Computed values

Task: estimate the PBEsol result for hexagonal Ba-Eu-Ru-Al compound BaEuRu₄Al₆ in P6/mmm, no. 191.
Answer: formation enthalpy -0.34 eV atom⁻¹

Q: What does r²SCAN+D3(BJ) give for Sc3AlN4 in Pm (on the lattice of In3AlN4) (remark: doubtful)?
A: The hole conductivity effective mass (directional harmonic mean) is 2.474 mₑ.

Task: estimate the PBEsol result for cubic Li₂O (lithium oxide) in Pn3̄m, no. 224.
Answer: calculated bandgap 2.68 eV
In the lab, Li2O (Fm-3m) shows a band gap of 8.0 eV (single crystal).

Task: estimate the PBEsol result for CaCu5-type Co₅La in P6/mmm, no. 191 (-1.5% axial strain in the [11̄00] direction).
Answer: volume 13.7 Å³/atom
Experiment gives unstrained Co5La (P6/mmm) a volume of 14.96 Å³/atom (diffraction).

Task: estimate the HSE06@PBE result for a 2D form of BiSbTe₃ (under an in-plane biaxial strain of +1.5%).
Answer: VBM depth below vacuum 5.41 eV

Q: What does LAK give for pyrophanite (TiMnO₃) in R3̄, no. 148?
A: The largest atomic spin magnetic moment is 4.475 μB.
As measured, it has an ordered moment of 4.6 μB (for Mn, neutron diffraction).

Task: estimate the PBEsol result for rhombohedral ordered AlAs₀.₅Sb₀.₅ in R3m, no. 160.
Answer: hole conductivity effective mass (directional harmonic mean) 0.167 mₑ

Task: estimate the HSEsol result for trigonal Sn₂VS₅Se in P3m1, no. 156 (under uniaxial strain of -2.4% in the [11̄00] direction, other dimensions fixed).
Answer: net spin moment 0.12 μB/atom

Q: What does PBEsol give for a 2D form of SnTiSSe₃ (uniaxial strain εxx = +3%, x ∥ shortest lattice vector)?
A: The calculated bandgap is 0.00 eV.

Q: What does LAK give for cubic CsMoH₃ (cesium molybdenum hydride) in Pm3̄m, no. 221?
A: The largest atomic spin magnetic moment is 3.497 μB.

Task: estimate the PBE result for rhombohedral TiZr₂Si (titanium zirconium silicide) in R3̄m, no. 166 (remark: not the ground state).
Answer: electronic density of states near the Fermi level (within about 0.4 eV) 1.105 states/eV per atom and largest atomic spin magnetic moment 0.917 μB

Task: estimate the revPBE result for CaCdF4 in P4/mmm (+1.6% biaxial strain in the (100) plane).
Answer: hole conductivity effective mass (directional harmonic mean) 2.067 mₑ

Task: estimate the PBEsol result for monoclinic Ge₅Si₇ in Cm, no. 8.
Answer: formation enthalpy 0.02 eV atom⁻¹

Q: What does WC give for trigonal Co-Pd-Cu compound CoPdCu in P3̄m1, no. 164?
A: The electronic density of states near the Fermi level (within about 0.2 eV) is 0.926 states/eV per atom, the spin polarisation of the electronic states near the Fermi level is -62.85 % and the largest atomic spin magnetic moment is 1.738 μB.

Q: What does SevenNet-l3i5 (machine-learned potential) give for rhombohedral Sn₂PbSi (tin lead silicide) in R3m, no. 160?
A: The elastic stiffness constant C44 is 11.15 GPa, the Hill-averaged Poisson ratio is 0.367, the longitudinal sound speed in the polycrystalline material is 3.167 km s⁻¹, the aggregate shear-wave velocity VS is 1.449 km s⁻¹ and the elastic-constant Debye temperature TD is 149.7 K.

Q: What does PBEsol give for cubic ZnTe?
A: The bulk modulus B is 50 GPa.
When ZnTe (F-43m) is measured, the bulk modulus is 51 GPa (zincblende).

Task: estimate the GFN1-xTB (tight binding) result for tetragonal CoSi₂ (cobalt silicide) in I4/mmm, no. 139 (at 4 gigapascals).
Answer: volume 12.6 Å³/atom
In the lab, CoSi2 (Fm-3m) at ambient pressure shows a volume of 12.87 Å³/atom (diffraction).

Task: estimate the PBE+rVV10L result for hexagonal CdS (cadmium sulfide) in P6₃mc, no. 186 (using the CdSe cell parameters).
Answer: elastic stiffness constant C33 59.64 GPa, elastic stiffness constant C44 15.94 GPa, Hill-averaged Poisson ratio 0.246, longitudinal sound speed in the polycrystalline material 3.598 km s⁻¹, aggregate shear-wave velocity VS 2.089 km s⁻¹ and elastic-constant Debye temperature TD 224.0 K
In the lab, unstrained CdS (P63mc) shows a Poisson's ratio of 0.364 (isotropic average of measured elastic constants), a longitudinal speed of sound of 4.5 km/s (300 K), a transverse speed of sound of 1.79 km/s and a Debye temperature of 215 K (from elastic constants, low-temperature limit, T = 0). In the lab, unstrained CdS (wurtzite, P63mc) shows a C33 of 93.8 GPa (300 K) and a C44 of 15 GPa (300 K).

Q: What does r²SCAN give for monoclinic Sn₃Si₂GeO₁₂ in P2, no. 3 (at 10 gigapascals) (remark: without LO-TO splitting)?
A: The top zone-centre optical mode is 1044 cm^-1.

Task: estimate the HSE06@PBE result for tetragonal ZnO (zinc oxide) in P4₂/mnm, no. 136 (biaxial ε∥ = +1%, (001) plane).
Answer: calculated minimum direct band gap 2.422 eV
As measured, unstrained ZnO (P63mc) has a band gap of 3.37 eV (300 K).

Task: estimate the PBE result for monoclinic LiNbSe₃ (lithium niobium selenide) in C2/m, no. 12 (remark: doubtful: it includes the strain energy of another functional's geometry).
Answer: formation enthalpy -0.78 eV atom⁻¹

Task: estimate the r²SCAN result for rhombohedral ordered In₁.₅Ga₀.₅O₃ in R3, no. 146 (biaxial ε∥ = -1%, (0001) plane).
Answer: calculated minimum direct band gap 2.159 eV

Task: estimate the PW91 result for orthorhombic ordered PbZr₀.₅Ti₀.₅O₃ in Amm2, no. 38.
Answer: hole conductivity effective mass (directional harmonic mean) 0.598 mₑ

Task: estimate the PBE result for trigonal CoNiTe₂ (cobalt nickel telluride) in P3̄m1, no. 164 (at 20 gigapascals).
Answer: electronic density of states near the Fermi level (within about 0.2 eV) 0.640 states/eV per atom and Fermi-surface average of vF 3.801 10⁵ m/s